Calculated properties

BaLaMg<sub>2</sub> in #123 / DFT-r2SCAN / shear modulus 14.7 GPa / universal anisotropy index A^U 2.1
Sc2CoNi3 in R-3m / DFT-r2SCAN / shear modulus 54.1 GPa / Young's modulus (Y) 144 GPa / universal anisotropy index A^U 0.69
Ag<sub>2</sub>MgAsS<sub>4</sub> in #82 / DFT-r2SCAN / shear modulus 6.5 GPa / Young's modulus (Y) 18.7 GPa / Poisson ratio (ν) 0.44 / universal anisotropy index A^U 0.56 / B/G 8.65
CaCoO(AsO<sub>4</sub>) in #19 / r2SCAN+U / shear modulus 50.9 GPa / Young's modulus (Y) 127 GPa / Poisson ratio (ν) 0.24 / density 4.30 g/cm3 / hydrostatic bulk modulus 78.7 GPa / universal anisotropy index A^U 0.31
La3Y2Se6 in R-3m / r2SCAN+rVV10 / shear modulus 19.9 GPa / Young's modulus (Y) 51.8 GPa / Poisson ratio (ν) 0.30 / universal anisotropy index A^U 1.1
Rh<sub>2</sub>FeIn in #123 / DFT-r2SCAN / shear modulus 59.9 GPa / Young's modulus (Y) 162 GPa / universal anisotropy index A^U 3.1
W<sub>5</sub>Sb<sub>4</sub> in #87 / DFT-r2SCAN / shear modulus 49.6 GPa / Young's modulus (Y) 126 GPa / Poisson ratio (ν) 0.27 / hydrostatic bulk modulus 86.6 GPa / universal anisotropy index A^U 3.6
Li2IrO3 in C2/c / DFT-r2SCAN / shear modulus 74.5 GPa / Young's modulus (Y) 189 GPa / Poisson ratio (ν) 0.27 / density 7.94 g/cm3 / hydrostatic bulk modulus 135 GPa / universal anisotropy index A^U 0.39 [measured: Li2IrO3 (C2/m): bulk modulus 106 GPa (single crystal, synchrotron single-crystal XRD to 3.8 GPa)]
Ni<sub>2</sub>IrInB in #123 / DFT-r2SCAN / shear modulus 67.1 GPa / universal anisotropy index A^U 1.9
CrAl<sub>8</sub> in #139 / DFT-r2SCAN / shear modulus 25.7 GPa / Young's modulus (Y) 70.6 GPa / universal anisotropy index A^U 1.5